Benchmark for YMnGe (Pnma)

Volume: calculated: r²SCAN+rVV10 19.79 Å³/atom; DFT (PBE) 19.39 Å³/atom; r2SCAN meta-GGA 20.02 Å³/atom | measured: 19.69 Å³/atom (diffraction)